ReWS3Se (space group P3m1) was studied in PBE+D3(BJ), where its volume equals 18.0 Å³/atom.
3C-BaRuO3 (+2.25% shear strain between [110] and [001]) was studied in AM05, where its net moment equals 0.22 μB/atom. Measurements on unstrained BaRuO3 (3C cubic perovskite, Pm-3m) find a saturation moment per atom of 0.16 μB.
Within PBE, YCrCo4 (space group Immm) is found to have a net moment of 1.05 μB/atom.
ordered In0.5Al0.5P (space group P3m1, No. 156) was studied in optB88-vdW (remark: doubtful: it includes the strain energy of another functional's geometry), where its energy of formation equals -0.45 eV/atom.